Calculated properties

crystal  symmetry  system  expt.  method  atomic volume [Å^3/atom]
rhombohedral CaGeTe2O8  R-3m  -  -  r2SCAN  14.1
hexagonal Cs4RbKBi2  P-6  -  -  MACE-MPA-0 (machine-learned potential)  56.6
orthorhombic Cs3SbO4  Imm2  -  -  LAK  26.5
monoclinic thiocarbamide  P21/c  under 8 GPa  CH4N2S (P21/c) at ambient pressure: volume = 11.88 Å³/atom (diffraction)  r²SCAN+D4  8.8
hexagonal xenon  P63/mmc  -  -  rev-vdW-DF2  59.8
orthorhombic Ge2STe  Amm2  -  -  r²SCAN+rVV10  24.0
Cs2Ru4As3P  Amm2  -  -  SevenNet-l3i5 (machine-learned potential)  24.7
orthorhombic plutonium  Fddd  -  Pu (P21/m): volume = 20.03 Å³/atom (diffraction)  PBEsol  16.8